DFT results

- wurtzite-derived ZnSiN2, geometry optimized with r2SCAN: G₀W₀@PBE calculated E_gap 4.98 eV
- hexagonal close-packed Lu: r2SCANh net spin moment 0.66 Bohr magnetons per atom
- rock-salt YSb [Fm-3m]: BLYP elastic stiffness coefficient c33 125 GPa, elastic stiffness coefficient c44 26.2 GPa, elastic stiffness coefficient c66 26.2 GPa
- rutile MnF2: DFT (LDA) a-axis length 4.766 Å, c 3.216 Å [observed: a = 4.873, c = 3.31 Å (rutile)]
- trigonal Cr2N [P-31m]: DFT-PBEsol net spin moment 0.00 Bohr magnetons per atom
- spinel CoCr2O4 [Fd-3m]: rVV10 volume 10.5 Å^3/atom [observed: volume = 10.34 Å³/atom (diffraction)]
- cubic YB6 [Pm-3m]: DFT (LDA) K0 186 GPa [observed: bulk modulus = 165.9 GPa (cubic CaB6-type, 300 K, synchrotron X-ray diffraction in diamond anvil cell)]
- scheelite-type BaWO4 [I41/a]: RPBE highest Γ phonon frequency (with NAC) 894 cm⁻¹
- cubic ZnSc2S4 [Fd-3m]: DFT-HSE06 calculated direct gap Eg^dir 1.59 eV [observed: band gap = 2.07 eV (powder, diffuse reflectance)]
- A15 Mo3Si [Pm-3n]: revTPSS volume 14.4 Å^3/atom [observed: volume = 14.64 Å³/atom (diffraction)]
- monoclinic NaBa2Cu3S5 [C2/m], geometry optimized with r2SCAN: r2SCAN0 calculated direct gap Eg^dir 2.92 eV
- trigonal Ba3Bi2TeO9 [P-3c1]: optB86b-vdW a-axis length 6.224 Å, c 14.786 Å [observed: a = 6.183, c = 14.864 Å (diffraction)]
- tetragonal TiAu2 [I4/mmm]: DFT-PBE a-axis length 3.464 Å, c 8.606 Å [observed: a = 3.419 Å]
- CaZn2P2 [P-3m1]: B3LYP E_f -0.85 eV atom⁻¹
- orthorhombic ZnSb [Pbca]: DFT-r2SCAN elastic stiffness coefficient c33 100 GPa, elastic stiffness coefficient c44 23.2 GPa, elastic stiffness coefficient c66 37.7 GPa
- hcp Ti: revPBE+D3 elastic stiffness coefficient c33 214 GPa, elastic stiffness coefficient c44 45.9 GPa, elastic stiffness coefficient c66 53.0 GPa [observed: C33 = 180.7 GPa (single crystal), C44 = 47 GPa (hcp, single crystal), C66 = 35 GPa (hcp)]
- orthorhombic SiSe2: optB86b-vdW calculated E_gap 1.47 eV [observed: SiSe2 (phase not stated): band gap = 2.4 eV]
- monoclinic Rb4Ge(P2S6)2 [C2/c]: DFT-r2SCAN a-axis length 12.490 Å, c 23.868 Å, unit-cell angle β 100.87 deg
- trigonal CaI2 [P-3m1]: DFT-PBE E_f -1.65 eV atom⁻¹ [observed: formation enthalpy = -535 kJ/mol (298 K)]
- layered perovskite Nd2Ti2O7: PBE+D3 high-frequency dielectric constant ε∞ 5.51
- hexagonal Bi3(TeO6)(BO3) [P6_3]: RPBE a-axis length 9.096 Å, c 6.008 Å [observed: a = 8.751, c = 5.898 Å (293 K, diffraction)]
- MgNi3C [Pm-3m]: r2SCAN+D4 E_f -0.10 eV atom⁻¹
- KCl: SCAN K0 22 GPa [observed: bulk modulus = 18.1 GPa (295 K, Voigt-Reuss-Hill average of measured elastic constants)]
- α-As2Te3 [C2/m]: PBE+D3 elastic stiffness coefficient c33 53.6 GPa, elastic stiffness coefficient c44 50.0 GPa, elastic stiffness coefficient c66 19.5 GPa